{"compound": "orthorhombic WB4", "space_group": "Immm", "method": "HSE06", "atomic volume [A^3/atom]": 8.5, "measured": "WB4 (P63/mmc): volume 7.42 Å³/atom (diffraction)"}
{"compound": "Rb2PBr5", "system": "thin film exposing the (100) face, thickness ≈ 12 Å, indices referred to the ordered cell", "method": "HSE12s", "calculated direct band gap [eV]": 3.083}
{"compound": "MnTiF6", "space_group": "Fm-3m", "method": "r2SCAN", "maximum local spin moment [μ_B]": 4.404}
{"compound": "cubic GaRhVTi(110)", "space_group": "F-43m", "system": "8.6 Å thin film", "method": "PBEsol+DMFT", "largest local d moment surviving at long times in the paramagnet [μ_B]": 2.797, "largest equal-time local magnetic moment of any d shell [μ_B]": 3.118}
{"compound": "tetragonal AuSr2Sb", "space_group": "P4/mmm", "method": "AM05", "DOS within ~0.4 eV of E_F [states/eV per atom]": 0.318}
{"compound": "triclinic InSb2Se(010)", "space_group": "P-1", "system": "20.9 Å thin film", "method": "sX-LDA", "calculated direct band gap [eV]": 0.966}
{"compound": "BaOsBiO6", "space_group": "P312", "system": "neutral O vacancy, 27-atom cell", "method": "PBEsol", "DOS within ~0.4 eV of E_F [states/eV per atom]": 0.362, "spin polarization near the Fermi level [%]": 36.38, "net magnetic moment of the simulation cell (spin only) [μ_B]": 4.928, "maximum local spin moment [μ_B]": 0.972}
{"compound": "orthorhombic RhLaSi2(001)", "space_group": "Cmcm", "system": "6.3 Å thin film", "method": "HSE12s+SOC", "electron work function [eV]": 3.87}